DFT results

3R-ZrCl2 (space group R3m) by rev-vdW-DF2 => calculated bandgap energy 0.81 eV
orthorhombic BiTaO₄ by PBE0 => calculated bandgap energy 5.28 eV [measured: BiTaO4 (phase not stated): band gap 2.7 eV]
cubic Rb₂TeI₆, geometry: r2SCAN-rVV10 by LC-ωPBE => calculated bandgap energy 5.31 eV [measured: Rb2TeI6 (P4/mnc): optical gap 1.43 eV (optical)]
SrCd₂Sb₂ (space group No. 164) by r2SCAN => calculated bandgap energy 0.34 eV
Heusler Ru₂HfSn by HSEsol => calculated bandgap energy 0.34 eV
AuTeI (space group P21/c), on the r2SCAN+rVV10 structure by HSE06 => calculated bandgap energy 1.38 eV [measured: optical gap 0.9 eV (approximate value, spectral reflectance)]
TiS₃ (space group No. 11), geometry: r2SCAN-rVV10 by HISS => calculated bandgap energy 1.47 eV [measured: optical gap 1.07 eV (at an unstated temperature, from the photocurrent's spectrum, on interconnected ribbons)]
K2ZnSn2Se6 (space group P4/ncc), on the r2SCAN+rVV10 structure by mTASK => calculated bandgap energy 2.51 eV [measured: K2ZnSn2Se6 (tetragonal): band gap 1.71 eV]
Ba5(BO3)3F (space group Pnma), on the r2SCAN structure by DD-RSH-CAM with spin-orbit coupling => calculated bandgap energy 7.73 eV [measured: optical gap 5.42 eV (orthorhombic, Sr5(BO3)3F type, single crystal, 80 K, optical absorption)]
Ga₄SnSe₇ (space group No. 7) by HSE06, corrected for spin-orbit coupling => calculated bandgap energy 2.47 eV [measured: band gap 2.55 eV (monoclinic, single crystal)]
rock-salt BaO, geometry optimized with r2SCAN by TASK => calculated bandgap energy 3.41 eV [measured: band gap 4.2 eV (single crystal)]
red bronze KMo3O9 (space group C2/m), on the r2SCAN+U structure by PBEsol with its own U and V => calculated bandgap energy 1.06 eV
Tl3TaS4 (space group I-43m), on the r2SCAN+rVV10 structure by r2SCANh => calculated bandgap energy 3.36 eV [measured: band gap 2.7 eV (optical absorption edge)]
CdI2-type TiCl₂ by r2SCAN+rVV10 => calculated bandgap energy 0.71 eV
PrLuSe₃ (space group No. 63), geometry: r2SCAN-rVV10 by CAM-B3LYP (remark: 4f levels left out) => calculated bandgap energy 3.70 eV [measured: optical gap 1.56 eV (at an unstated temperature, by diffuse reflectance)]
ErVO4 (space group I41/amd) by r2SCAN+rVV10 (remark: 4f levels left out) => calculated bandgap energy 3.32 eV
Cs₂NaBiCl₆ (space group No. 225), geometry: r2SCAN-rVV10 by QSGW => calculated bandgap energy 6.94 eV [measured: optical gap 3.42 eV (UV-vis absorption)]
spinel Fe₂GeO₄, structure from r2SCAN with a Hubbard U correction by r2SCAN0 => calculated bandgap energy 3.21 eV [measured: optical gap 2.3 eV (spinel, single crystal, approximate, optical absorption edge)]
chalcopyrite CuAlS₂ by vdW-DF-cx => calculated bandgap energy 1.80 eV [measured: band gap 3.5 eV (optical absorption and thermoreflectance)]
orthorhombic CsPbBr₃ (space group No. 62), geometry: r2SCAN-rVV10 by HSE06 => calculated bandgap energy 2.67 eV
C (space group Fd-3m), on the r2SCAN structure by evGW0 => calculated bandgap energy 5.88 eV [measured: band gap 5.47 eV (diamond, undoped)]
layered LiVO₂ by PBE0 => calculated bandgap energy 3.16 eV
Sr4V2O4(Se2O5)(SeO3)4 (space group Fdd2), on the r2SCAN structure by an optimally tuned hybrid with spin-orbit coupling => calculated bandgap energy 5.25 eV [measured: band gap 2.66 eV (powder, UV-vis diffuse reflectance)]
Pb₃Bi(PO₄)₃ (space group No. 9), geometry optimized with r2SCAN by G₀W₀@r2SCAN, plus r2SCAN's shift by spin-orbit coupling => calculated bandgap energy 5.14 eV